{"formula": "tetragonal MnAu₄", "sg": "I4/m", "xc": "DFT (r2SCAN)", "site-projected magnetic moment of Mn [μB]": 4.29, "experiment": "ordered moment = 4.15 μB (for Mn)"}
{"formula": "Cu2HgIn2S5", "sg": "Cm", "case": "Cu on In's site, site 2a at 0.79 0 0.81", "xc": "r²SCAN with HSE06 band edges", "remark": "further charges may be stable", "(0/-) CTL above the VBM [eV]": 0.03, "(0/-) CTL below the CBM [eV]": 0.72, "(-/2-) CTL above the VBM [eV]": 0.11, "(-/2-) CTL below the CBM [eV]": 0.64}
{"formula": "Ga2TeSe4", "sg": "I4/m", "case": "(101) surface, ending in Se over Ga, from the bulk band edges", "xc": "hybrid DFT (HSE06)", "conduction band minimum below the vacuum level [eV]": 3.9}
{"formula": "(V₀.₈₇₅Al₀.₁₂₅)₂O₃", "sg": "C2/c", "case": "disordered solid solution", "xc": "r²SCAN+U", "average V–O nearest-neighbor distance [Å]": 2.02, "average Al–O nearest-neighbor distance [Å]": 1.95}
{"formula": "ZnWO4", "sg": "P2/c", "case": "O vacancy, site 4g at 0.28 0.39 0.06", "xc": "r²SCAN with HSE06 band edges", "remark": "further charges may be stable", "(2+/+) CTL above the VBM [eV]": 3.17, "(2+/+) CTL below the CBM [eV]": 1.21, "(+/0) CTL above the VBM [eV]": 3.41, "(+/0) CTL below the CBM [eV]": 0.98, "(0/-) CTL above the VBM [eV]": 4.08, "(0/-) CTL below the CBM [eV]": 0.31}
{"formula": "LaV2O6(IO3)", "sg": "Pbcm", "case": "interstitial H", "xc": "r²SCAN with HSE06 band edges", "remark": "further charges may be stable", "(+/0) CTL above the VBM [eV]": 2.50, "(+/0) CTL below the CBM [eV]": 1.46}
{"formula": "monoclinic Ca₆Ag₃Ge₅", "sg": "Cm", "case": "(001) surface plane, top layer CaGe, then CaGe, CaGe, CaGe and Ca and, on the other side, top layer Ca, then Ag and Ag", "xc": "DFT (r2SCAN)", "mean E_surf [J m⁻²]": 0.78, "half the trace of the mean surface stress tensor (tensile positive) [N/m]": 1.0}
{"formula": "Ge₀.₈₈₁Si₀.₁₁₉O₂", "sg": "P4₂/mnm", "case": "disordered solid solution", "xc": "DFT (r2SCAN)", "average Ge–O nearest-neighbor distance [Å]": 1.88, "average Si–O nearest-neighbor distance [Å]": 1.81}
{"formula": "β-gallia", "sg": "C2/m", "case": "Li–Fe defect pair (Liᵢ–Fe_{Ga})", "xc": "hybrid DFT (HSE06)", "complex binding energy (Fermi level at the host's own trapped hole's level, energy released on pairing) [eV]": -0.29, "complex binding energy (EF at midgap, energy released on pairing) [eV]": 0.03, "complex binding energy (EF at the CBM, energy released on pairing) [eV]": 0.71, "complex binding energy (neutral defects, energy released on pairing) [eV]": 1.10}
{"formula": "rhombohedral GdAl₃", "sg": "R3̄m", "case": "(101̄1) surface plane, top layer a half-occupied layer of GdAl, then Gd", "xc": "DFT (r2SCAN)", "scalar surface stress ½ Tr f (positive if tensile) [N/m]": 1.4}
{"formula": "hexagonal Ba₃Nb₆Si₄O₂₆", "sg": "P6̄2m", "case": "(101̄0) surface plane, top layer 2 O, then Ba, from the bulk band edges", "xc": "hybrid DFT (HSE06)", "conduction band minimum below the vacuum level [eV]": 4.6}
{"formula": "Li2MgSi", "sg": "P-43m", "case": "Li on Mg's site, site 3c at 0 0.5 0.5", "xc": "r²SCAN with HSE06 band edges", "(0/-) CTL above the VBM [eV]": 0.01, "(0/-) CTL below the CBM [eV]": 0.49}
{"formula": "lecontite (NH₄NaSO₄·2H₂O)", "case": "(100) surface plane, top layer O (out of NaO), then a half-occupied layer of H, Na (out of NaO), O, NH₃SO, H₂O₃, 2 H, 2 H, H₂O₃, NH₃SO, O, NaO, 2 H, NaO and O, from the bulk band edges", "xc": "r²SCAN+rVV10", "ionisation energy [eV]": 6.9}
{"formula": "rhombohedral Sr₃CoIrO₆", "sg": "R3̄c", "xc": "DFT (r2SCAN)", "site-projected magnetic moment of Co [μB]": 2.64, "site-projected magnetic moment of Ir [μB]": 0.42, "site-projected magnetic moment of O [μB]": 0.11, "experiment": "ordered moment = 3.6 μB (for Co, 4 K, neutron powder diffraction), ordered moment = 0.6 μB (for Ir, 4 K, neutron powder diffraction)"}
{"formula": "monoclinic CdSO₄·H₂O", "sg": "P2₁/c", "case": "In dopant on a Cd site, in the growth limit that most favours this defect", "xc": "r²SCAN with HSE06 band edges", "energy of formation for net charge +1 with the electron chemical potential at the VBM [eV]": -2.55, "energy of formation for net charge 0 with the electron chemical potential at the VBM [eV]": 1.88, "energy of formation for net charge -1 with the electron chemical potential at the VBM [eV]": 6.00}
{"formula": "orthorhombic Hf₅C₄N", "sg": "Immm", "case": "dilute vanadium dopant on a Hf site", "xc": "DFT (r2SCAN)", "dissolution enthalpy under solute-saturated conditions [eV]": 1.01, "ΔV [Å³ per solute atom]": -5.5, "μ_solute [μB]": 0.9}
{"formula": "V3Co20B6", "sg": "Fm-3m", "case": "(100) surface, ending in half a plane of V over B", "xc": "DFT (r2SCAN)", "work function Φ [eV]": 4.4}
{"formula": "AgInSeS", "sg": "Cc", "case": "Mn on In's site", "xc": "hybrid DFT (HSE06)", "(0/-) CTL above the VBM [eV]": 0.25, "(0/-) CTL below the CBM [eV]": 0.97}
{"formula": "monoclinic Cd₂Sn₂SbAs₃", "sg": "C2", "case": "(001) surface plane, top layer Cd, then As", "xc": "r²SCAN+rVV10", "work function Φ [eV]": 4.9}
{"formula": "monoclinic SrMgB₂O₅", "sg": "P2₁/c", "case": "(101̄) surface plane, top layer O, then a half-occupied layer of B₄O₄, O, O and Mg", "xc": "DFT (r2SCAN)", "surface formation energy [J m⁻²]": 1.0}
{"formula": "monoclinic palladium difluoride (PdF₂)", "sg": "P2₁/c", "xc": "hybrid DFT (HSE06)", "computed bandgap in the monolayer limit [eV]": 3.08}
{"formula": "Ca3AsN", "sg": "Pnma", "case": "O on As's site", "xc": "r²SCAN with HSE06 band edges", "zero-phonon line for hole capture in charge state 0 [eV]": 1.12, "Franck-Condon shift dFC for capture of a hole by a center of charge 0 [eV]": 0.63, "average phonon energy ⟨ħω⟩ for hole trapping at a defect of charge 0 [meV]": 34, "lower limit of the Huang-Rhys parameter for hole capture at q = 0": 18.6, "classical barrier for nonradiative hole capture in charge state 0 [eV]": 0.09, "emission peak energy for radiative hole capture in charge state 0 [eV]": 0.49}
{"formula": "trigonal RbMgAsI₆", "sg": "P312", "case": "I self-interstitial", "xc": "r²SCAN+rVV10 with HSE06 band edges", "number of unpaired electrons (q = +1)": 0.00, "number of unpaired electrons (q = 0)": 1, "number of unpaired electrons (q = -1)": 0.00}
{"formula": "Ge(TeO3)2", "sg": "P21/c", "case": "neutral O vacancy, site 4e at 0.27 0.71 0.59, O-rich", "xc": "DFT (r2SCAN)", "defect formation energy without geometry optimisation [eV]": 3.62, "change in net magnetic moment [μB]": 0.0}